Calculated properties

When MoO3-II (space group P21/m) is calculated with SCAN, the calculated widest band gap in the vicinity of the Fermi level is 2.317 eV and the calculated gap between the highest occupied and lowest unoccupied levels is 2.317 eV. When MoO3 (α, orthorhombic, Pnma) is measured, the optical gap is 3.1 eV (powder, 298 K, approximate, UV-Vis diffuse reflectance).
We ran DD-PBE0 on trigonal Cd8SeTe7 (space group P3m1, #156) and found that its calculated widest band gap in the vicinity of the Fermi level is 1.253 eV and its calculated gap between the highest occupied and lowest unoccupied levels is 1.253 eV.
When Li_{Zn} (site 2 of 2) in triclinic CdHg2Te5Zn2 (space group P1, #1) (1 out of 6) is calculated with TM, the calculated widest band gap in the vicinity of the Fermi level is 0.421 eV and the calculated gap between the highest occupied and lowest unoccupied levels is 0.000 eV.
We ran HSE06 on a neutral C vacancy in RbTlC2O6 (space group R-3) (30-atom cell) and found that its calculated widest band gap in the vicinity of the Fermi level is 2.422 eV and its calculated gap between the highest occupied and lowest unoccupied levels is 2.422 eV.
We ran LDA on a neutral Te interstitial in BeZnSeTe (space group Pmm2) (32-atom cell) and found that its calculated widest band gap in the vicinity of the Fermi level is 1.241 eV and its calculated gap between the highest occupied and lowest unoccupied levels is 1.241 eV.
We ran r2SCAN0 on As_{O} (site 3 of 4) in monoclinic CaGa4O7 (space group C2/c, #15) (1 out of 14) and found that its calculated widest band gap in the vicinity of the Fermi level is 3.177 eV, its calculated gap between the highest occupied and lowest unoccupied levels is 3.177 eV, its total spin moment m_s of the cell is 1 Bohr magnetons and its largest local magnetic moment (spin contribution) is 0.407 Bohr magnetons.
When neutral Mg_{Cd} (next to 3 S and 1 Se) in triclinic Cd4MgS3Se2 (space group P1, #1) (30-atom simulation cell) is calculated with AM05, the calculated widest band gap in the vicinity of the Fermi level is 1.034 eV and the calculated gap between the highest occupied and lowest unoccupied levels is 1.034 eV.
We ran DSH on antifluorite CMg2 and found that its calculated widest band gap in the vicinity of the Fermi level is 1.569 eV and its calculated gap between the highest occupied and lowest unoccupied levels is 1.569 eV.
When Nb substituting for Ta in Ba2AlTaO6 (space group Fm-3m) (1 in 4) is calculated with TASK, the calculated widest band gap in the vicinity of the Fermi level is 4.161 eV and the calculated gap between the highest occupied and lowest unoccupied levels is 4.161 eV.
We ran HSE06+D3(BJ) on neutral V_{Se} (site 1 of 6) in monoclinic GaIn7Se6Te2 (space group Pm, #6) (32-atom simulation cell) and found that its calculated widest band gap in the vicinity of the Fermi level is 0.645 eV and its calculated gap between the highest occupied and lowest unoccupied levels is 0.645 eV.
We ran PBEsol on neutral V_{N} (next to 1 Si) in orthorhombic Mg2N4SiSn (space group P222_1, #17) (32-atom simulation cell) (remark: doubtful: the moment doesn't fit the electron count, so bands are partly filled on this k-mesh) and found that its calculated widest band gap in the vicinity of the Fermi level is 1.770 eV and its calculated gap between the highest occupied and lowest unoccupied levels is 0.000 eV.
We ran HSE06 on neutral P_{Al} (site 1 of 2) in monoclinic Al2Ga5P7 (space group Cm, #8) (42-atom simulation cell) and found that its calculated widest band gap in the vicinity of the Fermi level is 1.128 eV and its calculated gap between the highest occupied and lowest unoccupied levels is 0.682 eV.
When neutral Sn_{Na} (site 2 of 2) in rhombohedral CdCl6Na2Sn (space group R3, #146) (30-atom simulation cell) is calculated with HSE06 (remark: doubtful: the cell may not be fully relaxed), the calculated widest band gap in the vicinity of the Fermi level is 2.697 eV, the calculated gap between the highest occupied and lowest unoccupied levels is 0.497 eV and the largest local magnetic moment (spin contribution) is 0.286 Bohr magnetons.
We ran DSH on S substituting for O in AgBO2 (space group I-42d) (1 in 16) and found that its calculated widest band gap in the vicinity of the Fermi level is 3.192 eV and its calculated gap between the highest occupied and lowest unoccupied levels is 3.192 eV.
We ran HISS on N_{O} (site 1 of 2) in rhombohedral InMn2O6Ta (space group R3, #146) (1 out of 24) and found that its calculated widest band gap in the vicinity of the Fermi level is 3.288 eV, its calculated gap between the highest occupied and lowest unoccupied levels is 3.288 eV, its total spin moment m_s of the cell is 1 Bohr magnetons and its largest local magnetic moment (spin contribution) is 4.404 Bohr magnetons.
When Zr_{Sn} in tetragonal O4Sn2Ti (space group P4_2/mbc, #135) (1 out of 8) is calculated with MS-B86bl, the calculated widest band gap in the vicinity of the Fermi level is 0.740 eV and the calculated gap between the highest occupied and lowest unoccupied levels is 0.219 eV. Measurements on undoped O4Sn2Ti (P42/mbc) find a band gap of 1.5 eV (powder, surface photovoltage spectroscopy).